DFT results

Compound & Symmetry & System & Theory & Remark & Result & measured \\
\hline
AgIn3Sb2Te2 & P-4m2 & - & vdW-DF-C09 & - & shear modulus (Hill average) 16.20 GPa; Young's modulus (Hill average) 43.25 GPa; elastic constant C11 67.32 GPa; elastic constant C12 25.81 GPa; elastic constant C13 37.23 GPa; elastic constant C33 57.02 GPa & - \\
In2GeF6 & C2/m & - & PET-OMat-S (machine-learned potential) & - & shear modulus (Hill average) 6.99 GPa; Young's modulus (Hill average) 18.23 GPa; Poisson's ratio (Hill average) 0.304; longitudinal speed of sound in a polycrystal 2.447 km/s; transverse speed of sound in a polycrystal 1.298 km/s; elastic Debye temperature 163.3 K & - \\
MgScRhPt & F$\bar{4}$3m, No. 216 & - & PET-MAD-S 1.6 (machine-learned potential) & - & shear modulus (Hill average) 42.33 GPa; Young's modulus (Hill average) 114.3 GPa; elastic constant C11 152.7 GPa; elastic constant C12 113.8 GPa; elastic constant C44 70.75 GPa; Poisson's ratio (Hill average) 0.350 & - \\
Sr3NiO4 & Pm-3m & - & DFT-PBEsol & not the ground state & shear modulus (Hill average) 54.49 GPa; Young's modulus (Hill average) 138.8 GPa; elastic constant C11 189.1 GPa; elastic constant C12 58.33 GPa; elastic constant C44 48.23 GPa; largest spin moment on one atom 1.518 μB & - \\
fcc argon & Fm$\bar{3}$m, No. 225 & - & PET-OMAD-S+D3(BJ) (machine-learned potential) & - & shear modulus (Hill average) 1.84 GPa; Young's modulus (Hill average) 4.08 GPa; elastic constant C11 3.28 GPa; elastic constant C12 0.95 GPa; elastic constant C44 2.50 GPa; Poisson's ratio (Hill average) 0.107 & shear modulus = 1 GPa (solid, 76.8 K, Hill average of single-crystal elastic constants), Young's modulus = 3.5 GPa (solid, 0 K), C11 = 2.33 GPa (single crystal, 82 K, Brillouin scattering), C12 = 2.39 GPa (fcc, 10 K), C44 = 2.25 GPa (fcc, 10 K), Poisson's ratio = 0.261 (solid, 76.8 K, Hill average of single-crystal elastic constants) \\
Ti2GaAl3 & R-3m & on the lattice of Hf2GaAl3 & PET-MAD-S 1.6 (machine-learned potential) & - & shear modulus (Hill average) 66.50 GPa; Young's modulus (Hill average) 155.0 GPa; elastic constant C11 171.2 GPa; elastic constant C12 30.96 GPa; elastic constant C13 33.64 GPa; elastic constant C33 157.0 GPa & - \\
Fe$_2$Al$_3$ & I4/mmm, No. 139 & - & DFT (r2SCAN) & - & shear modulus (Hill average) 106.6 GPa; Young's modulus (Hill average) 217.2 GPa; elastic constant C11 263.1 GPa; elastic constant C12 160.0 GPa; elastic constant C13 -20.20 GPa; elastic constant C33 91.68 GPa & - \\
IrPTe & Pmn2$_1$, No. 31 & - & DFT-PBEsol & - & shear modulus (Hill average) 91.44 GPa; Young's modulus (Hill average) 231.4 GPa; Poisson's ratio (Hill average) 0.265; longitudinal speed of sound in a polycrystal 5.286 km/s; transverse speed of sound in a polycrystal 2.988 km/s & - \\
ZrFeNi6 & P4/mmm & - & MACE-MPA-0 (machine-learned potential) & - & shear modulus (Hill average) 84.60 GPa; Young's modulus (Hill average) 221.2 GPa; elastic constant C11 310.2 GPa; elastic constant C12 120.9 GPa; elastic constant C13 151.5 GPa; elastic constant C33 257.8 GPa & - \\
Y$_3$Au$_2$Al$_7$ & R$\bar{3}$m, No. 166 & - & PET-MAD-S 1.6 (machine-learned potential) & - & shear modulus (Hill average) 49.43 GPa; Young's modulus (Hill average) 124.4 GPa; elastic constant C11 142.9 GPa; elastic constant C12 41.05 GPa; elastic constant C13 62.75 GPa; elastic constant C33 156.9 GPa & - \\
Al$_6$AsSb$_5$ & Pmm2, No. 25 & - & PET-OMat-S (machine-learned potential) & - & shear modulus (Hill average) 29.47 GPa; Young's modulus (Hill average) 74.09 GPa; Poisson's ratio (Hill average) 0.257; Vickers hardness (empirical estimate) 4.451 GPa; longitudinal speed of sound in a polycrystal 4.727 km/s; transverse speed of sound in a polycrystal 2.704 km/s & - \\
SZO & R$\bar{3}$, No. 148 & - & rigid-ion Morse (force field) & - & shear modulus (Hill average) 48.34 GPa; Young's modulus (Hill average) 127.1 GPa; elastic constant C11 208.6 GPa; elastic constant C12 105.8 GPa; elastic constant C13 73.41 GPa; elastic constant C33 141.7 GPa & SrZrO3 (perovskite, Pnma): Young's modulus = 170 GPa \\